We ran r2SCAN meta-GGA on K2NiF4 (I4/mmm) and found that its maximum spin magnetic moment on a single atom is 1.786 μ_B. Experimentally, it has an ordered moment of 2 μB (K2NiF4 type, for Ni).
We ran DFT (PBE) on RuZr2NbN4 (Cmmm, no. 65) (remark: doubtful: it includes the strain energy of another functional's geometry) and found that its formation energy is -0.88 eV atom⁻¹.
We ran PBE+D3(BJ) on SbVTe4 (P-6m2) and found that its a is 3.617 Å, its c lattice constant is 14.12 Å, its density is 7.091 g/cm3 and its nearest-neighbor distance averaged over all atoms is 2.870 Å.
We ran DFT (PBEsol) on TiW2NbSi4 (Pmm2, no. 25) ([010] axis strained by +2%, remaining dimensions unchanged) and found that its electronic density of states near the Fermi level (within about 0.2 eV) is 0.460 states/eV per atom, its E_strain is 6.235 meV atom⁻¹ and its tension-positive uniaxial stress is 7.148 GPa.
When Ag3Zn3CdSn (Pmm2, no. 25) (+0.8% (100) biaxial strain) is calculated with DFT (PBEsol), the direction-averaged in-plane stress σip (positive for tension) is 0.634 GPa.
When h-ScN (P63/mmc) is calculated with AM05, the calculated minimum direct band gap is 1.118 eV. As measured, ScN (rock-salt, Fm-3m) has a smallest direct gap of 2.1 eV.
We ran PET-OMat-S (machine-learned potential) on PbCdSeTe (R3m, no. 160) (under 8 GPa pressure) and found that its volume is 25.8 A^3/atom.
When hexagonal WC (in the WN lattice) is calculated with r2SCAN meta-GGA, the electronic density of states near the Fermi level (within about 0.2 eV) is 0.139 states/eV per atom.
When HfTaSi (Pnma, no. 62) (in the HfMoSi lattice) is calculated with AM05, the calculated energy band gap is 0.00 eV.
When Mo2SSe2Te (P3m1) (+1.6% biaxial strain in the (0001) plane) is calculated with MACE-MPA-0+D3(BJ) (machine-learned potential), the lowest ω_opt(Γ) (< 0 if imaginary) is 15.31 1/cm.
We ran DFT-LDA on InB2N3 (Amm2, no. 38) and found that its calculated minimum direct band gap is 0.319 eV.
When LiYCu4 (F-43m) (-0.75% uniaxial strain along [110]) is calculated with DFT-LDA, the electronic density of states near the Fermi level (within about 0.2 eV) is 0.577 states/eV per atom, the E_strain is 0.218 meV atom⁻¹ and the tension-positive uniaxial stress is -0.792 GPa.
We ran DFT (PBE) on Co4Ag5Sn3 (P3m1, no. 156) and found that its electronic density of states near the Fermi level (within about 0.4 eV) is 0.765 states/eV per atom, its spin polarisation near the Fermi level is -50.70 % and its maximum spin magnetic moment on a single atom is 1.746 μ_B.
When CSi2O6 (C222, no. 21) (under 12 GPa pressure) is calculated with SevenNet-0+D3(BJ) (machine-learned potential), the volume is 10.9 A^3/atom.
We ran DFT (PBE) on Ag2CuClBr2 (P3m1, no. 156) (remark: doubtful: the gap is so narrow that the bands may be inverted) and found that its orientationally averaged effective hole mass (harmonic average) is 1.116 mₑ.
When an isolated sheet of SnS is calculated with PBE+D3(BJ), the IP is 4.60 eV.
When kesterite Cu2ZnSnS4 is calculated with SCAN (remark: doubtful: it includes the strain energy of another functional's geometry), the formation energy is -0.56 eV atom⁻¹. When Cu2ZnSnS4 (I-4) is measured, the formation enthalpy is -468 kJ/mol, or -0.606 eV per atom (at 298 K, by reaction calorimetry from simple sulphides).
We ran PET-OMat-S (machine-learned potential) on Mg3NCl3 (Pm-3m, no. 221) and found that its formation energy is -1.30 eV atom⁻¹.
When BVSe4 (Cmmm, no. 65) (under 15 GPa pressure) is calculated with DFT (PBEsol), the electronic density of states near the Fermi level (within about 0.2 eV) is 0.482 states/eV per atom, the spin polarisation near the Fermi level is 27.19 % and the maximum spin magnetic moment on a single atom is 0.380 μ_B.
When Al4PAsSb2 (Pm, no. 6) (in the Ga4PAsSb2 lattice) is calculated with HSE06+D3(BJ), the calculated minimum direct band gap is 1.466 eV.
When TiTaAg2 (P4/mmm, no. 123) is calculated with PET-OMat-S (machine-learned potential) (remark: without LO-TO splitting), the ω_max(Γ) is 205 1/cm.
We ran DFT (PBEsol) on Ag3In5 (Amm2) and found that its volume is 21.2 A^3/atom.
When YS (Fm-3m, no. 225) (in the LaS lattice) is calculated with DFT (PBEsol), the K0 is 40 GPa. In experiments on YS (Fm-3m), the bulk modulus is 93 GPa (powder, high-pressure energy-dispersive XRD).
When MgB2 (P6/mmm, no. 191) (in the HoB2 lattice) is calculated with DFT (PBE), the stiffness matrix element C13 is -21.79 GPa, the stiffness matrix element C33 is 151.9 GPa, the stiffness matrix element C44 is 27.38 GPa, the Poisson's ratio (Hill) is 0.114, the longitudinal wave velocity of the polycrystalline aggregate is 8.349 km s⁻¹ and the speed of sound (shear waves, polycrystal) is 5.511 km s⁻¹.
When TiMo (Cmmm, no. 65) (under 12 GPa pressure) is calculated with PBEsol+SOC, the total DOS at the Fermi energy is 1.079 states/eV per atom and the Fermi velocity averaged over the Fermi surface is 4.722 10⁵ m/s.
We ran PBE+D3(BJ) on W3MoS8 (P-6m2, no. 187) (-3% (0001) biaxial strain) (remark: without LO-TO splitting) and found that its ω_max(Γ) is 478 1/cm.
When LaPb2NbO6 (Amm2, no. 38) is calculated with DFT-LDA (remark: doubtful: it includes the strain energy of another functional's geometry), the formation energy is -2.46 eV atom⁻¹.
We ran DFT-LDA on Cd2AsBr (R3m, no. 160) (in the Hg2AsBr lattice) and found that its nearest-neighbor distance averaged over all atoms is 2.610 Å and its mean distance between the Cd site and its first-shell neighbors is 2.548 Å.
When Al2TeO6 (Cmmm, no. 65) is calculated with DFT (PBE), the relative energy E_rel (reference: P42/mnm ordering) is 77.98 meV atom⁻¹ and the orientationally averaged effective hole mass (harmonic average) is 2.621 mₑ.
When TiMoCo4 (F-43m, no. 216) (ε_[111] = +1%, uniaxial) is calculated with DFT-LDA, the electronic density of states near the Fermi level (within about 0.2 eV) is 1.751 states/eV per atom.
We ran EAM (force field) on WMoCuAl5 (P4/mmm, no. 123) and found that its volume is 16.2 A^3/atom.
When PbCaSn2O6 (P4/mmm) is calculated with r2SCAN meta-GGA, the conduction-band effective mass is 0.27 mₑ.